Calculated properties

| compound | symmetry | case | method | volume [Å³/atom] | experiment |
|---|---|---|---|---|---|
| Mg3ZnSi2O8 | R-3m | +2.4% biaxial strain in the (0001) plane | rigid-ion Morse (force field) | 9.9 | - |
| rock-salt SrSe | Fm-3m | - | DFT (PBEsol) | 29.9 | volume 30.23 Å³/atom (diffraction) |